Calculated properties

crystal, symmetry, system, method, remark, result, experimental value
HgZn3S4, P3m1, -2% biaxial strain in the (0001) plane, r2SCAN, -, unit-cell parameter a 3.804 Å; cell parameter along the c axis 13.07 Å; calculated density 5.323 g/cc; nearest-neighbor distance averaged over all atoms 2.341 Å; min. S–1NN distance 2.305 Å; maximum first-shell bond length around sulfur 2.519 Å, -
chalcopyrite CdGeAs2, -, -, N12, -, formation energy -0.06 eV atom⁻¹, formation enthalpy = -64.8 kJ/mol
HfTaSe4, P-3m1, (0001) in-plane biaxial strain of +1.5%, HSE06+D3(BJ), -, calculated energy band gap 0.00 eV, -
ordered Hf0.25Zr0.5Ti0.25Te2, P2/m, at a pressure of 8 GPa, r2SCAN+D3(BJ), -, unit-cell parameter a 6.482 Å; cell length b 3.733 Å; cell parameter along the c axis 12.47 Å; calculated density 7.869 g/cc; nearest-neighbor distance averaged over all atoms 2.783 Å; min. Hf–1NN distance 2.791 Å, -
NiTi, P-3, "ε_[0001] = -0.5%, uniaxial", EAM (force field), doubtful, V/N 14.1 Å^3/atom, unstrained NiTi (P-3): volume = 13.66 Å³/atom (diffraction)
CdHfN2, I41/amd, -, PET-OMat-S (machine-learned potential), -, formation energy -0.76 eV atom⁻¹, -
HfTa2S2Se4, P3m1, -, r2SCAN+rVV10, doubtful: it includes the strain energy of another functional's geometry, formation energy -1.15 eV atom⁻¹, -
CS2, Cmce, at a pressure of 4 GPa, HISS, -, "calculated direct gap Eg,dir 3.349 eV", -